Computed values

orthorhombic Pd3Ti (Pmmn, No. 59)
functional: MACE-MPA-0 (machine-learned potential)
volume: 15.3 Å³/atom
measured: Pd3Ti (Pm-3m): volume 13.94 Å³/atom (diffraction)

trigonal Al2NbTi3N2 (P3m1, No. 156)
functional: r2SCAN
volume: 13.3 Å³/atom

tetragonal V2C (I4/mcm, No. 140)
functional: rev-vdW-DF2
remark: doubtful: it includes the strain energy of another functional's geometry
heat of formation: -0.38 eV per atom
measured: V2C (phase not stated): formation enthalpy -146 kJ/mol (298 K)

orthorhombic Pd2Mo (Immm, No. 71)
functional: PBEsol
volume: 14.5 Å³/atom

trigonal PdRbCsSi2 (P3m1, No. 156)
functional: HSE06
computed bandgap energy: 0.97 eV

Fe2Ir3 (C2/m), spins up-up-down
functional: TM
remark: doubtful
energy referenced to the calculation started from parallel spins: 9.644 meV per Fe atom

rhombohedral WV3Ta2 (R-3m, No. 166), -1% biaxial strain in the (11-20) plane
functional: PET-OMAD-S (machine-learned potential)
volume: 15.1 Å³/atom

orthorhombic ordered InAs0.5Sb0.5 (Ima2, No. 46)
functional: MS1
remark: doubtful: it includes the strain energy of another functional's geometry
ΔE relative to the R3m configuration: -1.449 meV atom⁻¹

trigonal Al3InAsSb3 (P3m1, No. 156)
functional: r2SCAN
density ρ: 4.514 g/cm³
mean NN distance: 2.618 Å
unit-cell parameter a: 4.346 Å
unit-cell edge length c: 14.30 Å
mean distance between the indium site and the 4 closest atoms: 2.707 Å

hexagonal ReUB3 (P6_3/mmc, No. 194), +2.4% biaxial strain in the (0001) plane
functional: mBEEF
computed bandgap energy: 0.00 eV

hexagonal NiAgS2 (P6_3/mmc, No. 194)
functional: rMS-RPBEl
DOS within ~0.2 eV of EF: 0.656 states/eV per atom

NpGa6 (P4/mmm)
functional: PBEsol
magnetic moment per atom: 0.00 μB/atom

tetragonal Pt4Sr2Si3 (I-4m2, No. 119)
functional: LAK
DOS within ~0.2 eV of EF: 0.541 states/eV per atom

tetragonal Ag5ZrMg4 (P4/mmm, No. 123), -0.5% biaxial strain in the (110) plane
functional: r2SCAN
unit-cell parameter a: 3.171 Å
unit-cell edge length c: 18.08 Å
density ρ: 6.647 g/cm³
mean NN distance: 2.854 Å
shortest Ag–neighbor distance in the first coordination shell: 2.835 Å
maximum distance from Ag to its first-shell neighbors: 3.519 Å

cubic perovskite TiSrO3, +4.5% shear strain between [001] and [110]
functional: r2SCAN
computed bandgap energy: 2.14 eV
measured: unstrained TiSrO3 (perovskite, Pm-3m): band gap 3.25 eV (indirect)

orthorhombic PdK2Se2 (Cmc2_1, No. 36)
functional: PBEsol
static dielectric constant κ: 10.2